Calculated properties

## rutile tungsten(IV) oxide, (100) surface, 10.0 Å thick
WC results
work function Φ: 5.77 eV
experiment: WO2 (P21/c): work function = 4.95 eV

## CdBiS₂Br in C2/m, (100) surface, 13.2 Å thick
revPBE results
surface energy per unit area: 0.27 J/m2

## Ag₂CuSn in Pmn2₁, (100) surface, 6.9 Å thick
GGA-PBE results
remark: doubtful: it includes the strain energy of another functional's geometry
surface energy per unit area: 0.72 J/m2

## LuS (lutetium monosulfide), (001) film, around 11 angstroms thick, outermost lutetium swapped out for yttrium
GGA-PBE results
work function Φ: 2.46 eV

## LiGa₃ in Pm3̄m, (111) surface, 7.0 Å thick
PET-OMat-S (machine-learned potential) results
surface energy per unit area: 0.47 J/m2

## Ag (elemental silver) in R3̄m, (112̄0) surface, 8.6 Å thick
SCC-DFTB (tight binding) results
calculated bandgap energy: 0.00 eV
experiment: bulk Ag (Fm-3m): band gap = 0 eV (a metal, no gap)

## TiCo in Pm3̄m, (110) surface, 10.4 Å thick
DFT-LDA results
remark: doubtful: it includes the strain energy of another functional's geometry
surface energy per unit area: 2.23 J/m2

## B1 cadmium(II) oxide
MACE-MPA-0 (machine-learned potential) results
longitudinal sound velocity v_l (polycrystalline): 4.779 km s⁻¹
transverse wave speed c_T in a polycrystalline solid: 2.318 km s⁻¹
Debye temperature derived from elastic moduli: 324.9 K
experiment: Debye temperature = 255 K (NaCl type, 298 K, diffraction, X-ray Debye-Waller factors)

## Cd₂SSe in P3m1
PET-MAD-S 1.6 (machine-learned potential) results
formation energy: -0.79 eV/atom

## AlCu in R-3m, (10-10) surface, 7.1 Å film
AM05 results
remark: doubtful: it includes the strain energy of another functional's geometry
surface energy per unit area: 1.36 J/m2

## Hf₂TiNb₃N₆ in P3m1, carbon dopant on a nitrogen site (C_N) (site 1 of 6), 1/24 substitution
GGA-PBE results
substitution energy: 1.15 eV

## BiSbTe₃ in C2/m, sheet, 2-layer slab
PBE0@PBE results
calculated bandgap energy: 1.17 eV

## CaZnF₄ in Cmmm
GGA-PBEsol results
calculated widest DOS gap near the Fermi level E_F: 4.840 eV
calculated highest occupied to lowest unoccupied eigenvalue gap: 4.840 eV

## K₂TaNbO₆ in P4/mmm, neutral niobium-on-tantalum antisite (Nb_Ta), vs. pure elements, 40 atoms/cell
SevenNet-l3i5+D3(BJ) (machine-learned potential) results
E_form: 1.22 eV

## PbAs₂O₆ in P3̄1m
MACE-MPA-0 (machine-learned potential) results
polycrystalline shear modulus in the Voigt-Reuss-Hill approximation: 52.52 GPa
Young's modulus E in the Hill approximation: 134.8 GPa
elastic stiffness constant C11: 236.1 GPa
elastic stiffness constant C12: 93.51 GPa
elastic stiffness constant C13: 48.00 GPa
elastic stiffness constant C33: 136.3 GPa

## zinc-blende aluminium phosphide in F4̄3m, (110) surface, 15.6 Å thick
TPSS results
calculated bandgap energy: 1.33 eV
experiment: bulk AlP (F-43m): band gap = 2.45 eV (300 K, indirect absorption edge)

## GeSi₂N₄ in Imma, carbon dopant on a nitrogen site (C_N) (next to 1 Ge and 3 Si), 1/16 substitution
GGA-PBEsol results
calculated widest DOS gap near the Fermi level E_F: 1.266 eV
calculated highest occupied to lowest unoccupied eigenvalue gap: 0.000 eV

## Ga₃AlP₂As₂ in R3m, (112̄0) surface, 9.8 Å thick
r²SCAN results
remark: doubtful: it includes the strain energy of another functional's geometry
surface energy per unit area: 0.83 J/m2

## YCoNi₄ in Cmmm
GGA-PBEsol results
mean nearest-neighbour (NN) distance of cobalt for a coordination number of 6: 2.378 Å

## monoclinic cobalt monogermanide, (110) surface, 10.7 Å thick
PET-OMat-S (machine-learned potential) results
surface energy per unit area: 1.45 J/m2

## matlockite-type BaFBr in P4/nmm, neutral interstitial bromine (Brᵢ), 24-site supercell
GGA-PBEsol results
remark: doubtful
cell spin magnetic moment: 0.333 Bohr magnetons
highest spin moment of any atom: 0.111 Bohr magnetons

## HfZrNi₂Sn₂ in R3m, (112̄0) surface, 4.2 Å thick
DFT-LDA results
mean distance to the closest neighbouring atom: 2.438 Å
z_max − z_min of the slab's atomic positions: 2.474 Å
minimum nearest-neighbour distance: 2.334 Å

## TiVCo₂Si₂ in P2₁/m, (010) surface, 5.5 Å thick
GGA-PBE results
work function Φ: 4.65 eV

## WMo3C4 in Pmm2, neutral Mo vacancy (site 1 of 2), 32-atom cell
LAK results
density of states N(E) averaged over approximately E_F ± 0.4 eV: 0.274 states/eV per atom

## W₂MoS₄Se₂ in Cm, neutral sulfur vacancy (V_S) (site 1 of 4), vs. pure elements, 27 atoms/cell
PBE+D3(BJ) results
E_form: 3.30 eV

## zinc-blende SiGe, (110) surface, H-terminated 9.8 Å slab
r2SCAN+rVV10 results
remark: doubtful: it includes the strain energy of another functional's geometry
surface energy referenced to the bulk and molecular H₂: 0.351 J/m2

## TaV₄ in C2/m
GGA-PBE results
minimum nearest-neighbour distance: 2.527 Å

## In₂GaAs₂Sb in Imm2, (010) surface, 19.3 Å thick
r2SCAN+D3(BJ) results
remark: doubtful: it includes the strain energy of another functional's geometry
surface energy per unit area: 0.71 J/m2

## NbSi₂ (niobium disilicide) in P3₂12, neutral silicon-on-niobium antisite (Si_Nb), niobium-rich, 27 atoms/cell
LAK results
remark: doubtful: it includes the strain energy of another functional's geometry
E_form: 5.68 eV

## SbSI in Pnma
HSE results
calculated bandgap energy: 2.20 eV
experiment: optical gap = 1.95 eV (paraelectric, 300 K, optical absorption edge)

## HfSiTe (hafnium silicon telluride), bromine dopant on a tellurium site (Br_Te) in a sheet, in-plane ε_xx = ε_yy = +0.5%, 1/8 substitution
rev-vdW-DF2 results
remark: doubtful
density of states N(E) averaged over approximately E_F ± 0.4 eV: 0.275 states/eV per atom

## Ga₂Al₃As₅ in Cm, (112̄0) surface, 4.0 Å thick
SCAN results
ionization energy: 5.71 eV